DFT results

| crystal | space group | system | expt. | method | remark | cell volume per atom [Å^3/atom] |
|---|---|---|---|---|---|---|
| hexagonal Bi2Ge3O9 | P63/m, #176 | - | volume = 14.86 Å³/atom (diffraction) | r2SCAN+D3(BJ) | - | 14.7 |
| trigonal HfPtS3Te | P3m1, #156 | - | - | rev-vdW-DF2 | - | 22.8 |
| rhombohedral Al3AsGa4P6 | R3m, #160 | - | - | r2SCAN meta-GGA | - | 20.7 |
| tetragonal Ag3HfRhTi | P4mm, #99 | - | - | r2SCAN meta-GGA | - | 17.1 |
| tetragonal ordered Mg0.25Cd0.25Zn0.5O | I-42m, #121 | - | - | GGA-PBEsol | - | 12.8 |
| trigonal MoS4Se2W2 | P-3m1, #164 | - | - | r2SCAN+rVV10 | - | 18.9 |
| monoclinic ordered La2Zr1.5Ti0.5BiSb | C2, #5 | - | - | GGA-PBEsol | - | 27.2 |
| TaAu2 | Cmmm | - | - | GGA-PBEsol | - | 17.2 |
| tetragonal ordered MgSe0.5S0.5 | P-4m2, #115 | -1% [100] uniaxial strain | - | DFT-LDA | - | 23.9 |
| monoclinic S8Sn2TiV | P2/m, #10 | - | - | rev-vdW-DF2 | - | 20.6 |
| Cs2TlCl5 | I4mm | - | Cs2TlCl5 (Pnma): volume = 32.49 Å³/atom (diffraction) | PET-OMat-S (machine-learned potential) | - | 39.7 |
| orthorhombic vanadium(IV) oxide (VO2) | Cmcm, #63 | - | VO2 (P21/c): volume = 9.84 Å³/atom (diffraction) | r2SCAN meta-GGA | doubtful: the run may have ended in a false, metastable or unconverged electronic or spin state | 11.8 |
| Hf3TiRh4Ge4 | Pm | - | - | r2SCAN meta-GGA | - | 16.0 |
| hexagonal ordered Sn2CTe0.5Se0.5 | P-6m2, #187 | under 6 GPa pressure | - | HSE06 hybrid DFT | - | 18.8 |
| orthorhombic ordered W1.5Mo0.5Si | Fmm2, #42 | -2% [100] uniaxial strain | - | r2SCAN meta-GGA | - | 14.3 |
| La4PtSe3 | Cmmm | +0.5% uniaxial strain along [010] | - | GGA-PBEsol | - | 27.4 |
| orthorhombic ordered K0.2Na0.8I | Immm, #71 | - | - | PET-OMat-S (machine-learned potential) | - | 37.2 |
| demicheleite-(Br) (bismuth thiobromide) | Pnma, #62 | - | volume = 26.00 Å³/atom (diffraction) | r2SCAN+D4 | - | 27.7 |
| orthorhombic AlNb4 | Fmmm, #69 | - | - | GGA-PBEsol | - | 17.1 |
| monoclinic Bi5S5Si | C2/m, #12 | - | - | PET-OMat-S (machine-learned potential) | - | 27.2 |
| MoCoGaC | P-3m1 | - | - | PET-OMat-S (machine-learned potential) | - | 12.0 |
| orthorhombic Mo3Ta3W2 | Immm, #71 | - | - | MACE-MPA-0 (machine-learned potential) | - | 16.6 |
| Hf6AlGaN2 | Amm2 | - | - | PET-OMat-S (machine-learned potential) | - | 16.6 |
| tetragonal CoFe4Ni3 | P4/mmm, #123 | - | - | PET-OMat-S (machine-learned potential) | - | 11.2 |